DFT results

According to HSE06, chalcopyrite silver aluminium diselenide has a cell volume per atom of 24.8 Å3/atom. As measured, it has a volume of 23.83 Å³/atom (diffraction).
According to r2SCAN, CsGdCdSe3 in Cmcm has a crystal cohesive energy of 3.82 eV per atom.
At the LDA level, C54 titanium disilicide shows a rigidity modulus μ of the isotropic aggregate of 124 GPa, a Young's modulus (isotropic average) of 296 GPa, a Poisson's ratio of a randomly oriented polycrystal of 0.191, an elastic constant C11 of 346 GPa, an elastic constant C12 of 33.5 GPa and an elastic constant C13 of 93.6 GPa. Measurements on TiSi2 (Fddd) find a shear modulus of 115 GPa, a Young's modulus of 270 GPa (orthorhombic) and a Poisson's ratio of 0.24.
At the PBEsol level, thallium tetrathiophosphate in Pnma shows a ΔHf of -0.41 eV per atom.
According to revTPSS, tolbachite (copper dichloride) (remark: it relaxed far from the starting structure) has a cell volume per atom of 28.4 Å3/atom. When it is measured, the volume is 21.92 Å³/atom (diffraction).
According to revPBE, KAsSe2 in Cc has a ΔHf of -0.61 eV per atom.
According to r2SCAN+D3, C15 ScIr2 has a cell volume per atom of 16.4 Å3/atom. Measurements on it find a volume of 16.53 Å³/atom (diffraction).
At the revPBE+D3 level, K2NiF4-type SRO214 shows an elastic constant C33 of 239 GPa, an elastic constant C44 of 61.2 GPa and an elastic constant C66 of 58.6 GPa. In experiments on it, the C33 is 257.2 GPa (tetragonal layered perovskite, single crystal, 4 K, resonant ultrasound spectroscopy), the C44 is 69.5 GPa (tetragonal layered perovskite, single crystal, 4 K, resonant ultrasound spectroscopy) and the C66 is 61.2 GPa (300 K, resonant ultrasound spectroscopy).
At the r2SCANh level, RhGa3 in P4_2/mnm shows a cell volume per atom of 17.1 Å3/atom. Experiment gives RhGa3 (Cmc21) a volume of 15.56 Å³/atom (diffraction).
According to SCAN, monoclinic diarsenic tritelluride has a ΔHf of 0.00 eV per atom. Measurements on it find a formation enthalpy of -37.7 kJ/mol (monoclinic, 298.15 K).
At the PBE level, CsSmCdSe3 in Cmcm shows an a of 4.363 Å, a lattice parameter b of 16.366 Å and a cell parameter along the c axis of 11.357 Å. In experiments on it, a = 4.3, b = 15.779, c = 11.201 Å (153 K, diffraction, on the paper's own axes).
According to r2SCANh, cubic caesium silver bismuth chloride (at the r2SCAN+rVV10 geometry) has a theoretical E_gap of 2.76 eV. Experimentally, it has a band gap of 2.77 eV (elpasolite (double perovskite), powder, indirect).
At the RPBE level, GGG garnet shows an elastic constant C33 of 226 GPa, an elastic constant C44 of 77.2 GPa and an elastic constant C66 of 77.2 GPa. In experiments on Gd3Ga5O12 (Ia-3d), the C44 is 90.4 GPa (garnet).
According to AM05, α-beryllium dihydride has an a of 4.066 Å, a lattice parameter b of 8.832 Å and a cell parameter along the c axis of 7.589 Å. In the lab, it shows a = 4.16, b = 9.082, c = 7.707 Å (diffraction, on the paper's own axes).
At the PBE+D3 level, triuranium silicide in I4/mcm shows a spin magnetic moment of U of 0.00 Bohr magnetons.
According to r2SCANh, Cs2CdGe3Se8 in P2_12_12_1 has a theoretical minimum direct band gap of 2.59 eV. Measurements on it find a band gap of 2.49 eV (orthorhombic).
At the PBE level, CsTbCdSe3 in Cmcm shows a cell volume per atom of 33.0 Å3/atom. When CsTbCdSe3 (Cmcm) is measured, the volume is 31.23 Å³/atom (153 K, diffraction).
According to OFR2, B2 rhodium aluminide in Pm-3m has a cell volume per atom of 13.1 Å3/atom.
At the r2SCAN+D4 level, PrPt2 in Fd-3m shows an a of 7.768 Å. In experiments on PrPt2 (Fd-3m), a = 7.709 Å.
At the PBE+D3 level, B1 potassium hydride shows a cell volume per atom of 21.8 Å3/atom. Measurements on it find a volume of 23.15 Å³/atom (diffraction).
At the SCAN level, iridium trisilicide in P6_3mc shows a cell volume per atom of 15.1 Å3/atom. Experimentally, it has a volume of 13.57 Å³/atom (diffraction).
At the B3LYP level, orthorhombic barium diiodide in Pnma shows an a of 9.097 Å, a lattice parameter b of 5.607 Å and a cell parameter along the c axis of 11.184 Å. When it is measured, a = 8.922, b = 5.304, c = 10.695 Å (diffraction, on the paper's own axes).
According to HSE06, NaInSe2 in R-3m has a ΔHf of -0.93 eV per atom.
According to revPBE, monoclinic tungsten(IV) oxide in P2_1/c has a spin magnetic moment of W of 0.00 Bohr magnetons.
According to r2SCAN0, KBOC in R3m has a cell volume per atom of 12.8 Å3/atom. As measured, it has a volume of 12.91 Å³/atom (293 K, diffraction).
At the LDA level, LuNiSi3 in Cmmm shows an a of 3.829 Å, a lattice parameter b of 20.533 Å and a cell parameter along the c axis of 3.819 Å.
According to r2SCAN+rVV10, CsLaP4O12 in P2_1 has a ΔHf of -2.70 eV per atom.
At the r2SCAN level, C15 GdFe2 shows a cell volume per atom of 16.8 Å3/atom.
According to r2SCAN, natalyite (NaVSi2O6) has a rigidity modulus μ of the isotropic aggregate of 75.3 GPa, a Young's modulus (isotropic average) of 188 GPa, a Poisson's ratio of a randomly oriented polycrystal of 0.249, an elastic constant C11 of 232 GPa, an elastic constant C12 of 93.4 GPa and an elastic constant C13 of 54.6 GPa.
According to LAK, FeSiO3 in Pbca has a cell volume per atom of 11.2 Å3/atom. When it is measured, the volume is 10.94 Å³/atom (297 K, diffraction).
According to HSEsol, Cs2AgF4 in Cmce has a theoretical E_gap of 2.50 eV. In the lab, Cs2AgF4 (phase not stated) shows an optical gap of 2.2 eV (charge-transfer absorption, optical absorption).
At the LDA level, Cs2Cd3Te4 in Ibam shows an a of 6.570 Å, a lattice parameter b of 12.909 Å and a cell parameter along the c axis of 14.993 Å. As measured, it has a = 6.667, b = 13.01, c = 15.39 Å (diffraction, on the paper's own axes).